Computed values

PBE+U gives NaCoAs₃O₉ in Cc, monoclinic a V/N of 15.2 A^3/atom.
optB88-vdW predicts that WV₃SeTe₇ in Pm, monoclinic has a DOS within ~0.4 eV of E_F of 0.766 states/eV per atom.
PBEsol predicts that Si2N2O in Cmc21 (at 16 GPa) has a longest center-to-vertex distance in the O coordination polyhedron of 1.620 Å and a volumetric strain of -14.39 %.
GFN1-xTB (tight binding) gives Al₅P₄Bi in I-4, tetragonal a lowest optical-branch frequency at the BZ center (negative for an imaginary mode) of 68.08 cm^-1.
PBEsol predicts that TiSi in Cmmm (+1.5% biaxial strain in the (001) plane) (remark: without LO-TO splitting) has a maximum zone-center phonon frequency (no LO-TO splitting) of 367 cm^-1.
PET-OMAD-S+D3(BJ) (machine-learned potential) gives AgInCl₄ in C2/m, monoclinic (remark: without LO-TO splitting) a maximum zone-center phonon frequency (no LO-TO splitting) of 295 cm^-1.
PBE+U gives Ni₄PbO₈ in R-3m, rhombohedral a formation energy from the elements of -0.95 eV per atom.
EAM (force field) predicts that PdFe in P-3m1, trigonal has a V/N of 13.4 A^3/atom.
PBEsol gives Co₄GeSi₃ in R3, rhombohedral ((0001)-plane biaxial strain: -0.75%) a V/N of 10.8 A^3/atom.
MACE-MPA-0 (machine-learned potential) predicts that GeNbO₄ in R-3m, rhombohedral has a Hill shear modulus of 76.63 GPa, a Young's modulus (Voigt–Reuss–Hill average) of 204.3 GPa, an elastic stiffness coefficient c11 of 334.1 GPa, an elastic stiffness coefficient c12 of 140.2 GPa, an elastic stiffness coefficient c13 of 163.8 GPa and an elastic stiffness coefficient c33 of 243.2 GPa.
Measurements on Ge7Sn (alloy, Fd-3m) find a band gap of 0.44 eV (film, 295 K, micro-photoluminescence peak of the direct band-edge emission). PBEsol gives Ge7Sn in P3m1 a calculated band-gap energy of 0.00 eV.
PBE gives Pd₄SiGe₃ in I4mm, tetragonal a V/N of 15.7 A^3/atom.
PET-OMat-S (machine-learned potential) predicts that NbCuBr2F in P2/m (remark: doubtful: it relaxed to a cell whose proportions differ from the given one's by over 8%) has a V/N of 22.5 A^3/atom.
Measurements on BN (F-43m) find a volume of 5.91 Å³/atom (diffraction). CHGNet 0.3.0 (machine-learned potential) gives BN in F-43m a V/N of 5.9 A^3/atom.
GW (G₀W₀@PBE) gives HZO in P-4m2, tetragonal a calculated direct band gap of 5.906 eV.
PW91 gives Ti₆C₅N in P-3m1, trigonal a DOS within ~0.4 eV of E_F of 0.207 states/eV per atom.
PBEsol predicts that Pb₃Se₂Te in C2/m, monoclinic (ordered variant in Immm) has a ΔE relative to the C2/c configuration of 1.699 meV/atom.
r2SCAN gives monoclinic lithium metaborate ((001)-plane biaxial strain: -1.5%) a m_h* (harmonic average over directions) of 2.018 m_e.
MACE-MPA-0 (machine-learned potential) gives Sr2PbNbO6 in Fm-3m a formation energy from the elements of -2.40 eV per atom.
GFN1-xTB (tight binding) predicts that Pt₇Ag in Fm-3m, cubic has a V/N of 17.3 A^3/atom.
PBE gives Ti₄V₂CN in P-3m1, trigonal a DOS within ~0.2 eV of E_F of 1.130 states/eV per atom.
PBEsol predicts that Ba2ZrRuO6 in Fm-3m (-3% biaxial strain in the (001) plane) has a DOS within ~0.2 eV of E_F of 0.269 states/eV per atom, a spin polarisation in the vicinity of the Fermi level of -83.50 % and a highest spin magnetic moment among all atomic sites of 1.034 Bohr magnetons.
PBEsol predicts that Cd₂HgF₆ in P-3m1, trigonal ((0001)-plane biaxial strain: +1.5%) has a m_e* of 0.37 m_e.
LDA predicts that 1T-HfSe2 in P-3m1 (+3% biaxial strain in the (0001) plane, other dimensions held) has a strain energy per atom of 17.10 meV/atom, a mean biaxial stress (tension positive) of 4.068 GPa and a m_h* (harmonic average over directions) of 0.433 m_e.
In the lab, SrZrO3 (Pnma) shows a volume of 13.79 Å³/atom (diffraction). rigid-ion Morse (force field) predicts that tetragonal perovskite strontium zirconate has a V/N of 14.1 A^3/atom.
PW91 predicts that NbMn₂Al in Fm-3m, cubic has a total magnetic moment per atom of 0.50 μB/atom.
PBE predicts that Ru₃Mo₂NiCu₂ in C222, orthorhombic (fixed Ru₃Co₂NiCu₂ cell) has a DOS within ~0.2 eV of E_F of 0.873 states/eV per atom.
WC predicts that Pb₂AlNbO₆ in P4/mmm, tetragonal has a calculated band-gap energy of 0.93 eV.
MACE-MPA-0 (machine-learned potential) gives InGaScN₃ in I4mm, tetragonal a V/N of 12.1 A^3/atom.
PBEsol gives HfCoP in Pnma, orthorhombic a V/N of 13.2 A^3/atom.
Measurements on unstrained AgInSe2 (chalcopyrite, I-42d) find a band gap of 1.24 eV (300 K). PBEsol gives CuAu-ordered silver indium selenide in P-4m2, tetragonal ((110) in-plane biaxial strain of +3%, no out-of-plane cell relaxation) a calculated band-gap energy of 0.00 eV.
PBE predicts that YRe2SiC in Cmcm (at 8 GPa) has a longest center-to-vertex distance in the Y coordination polyhedron of 2.687 Å and a volumetric strain of -3.495 %.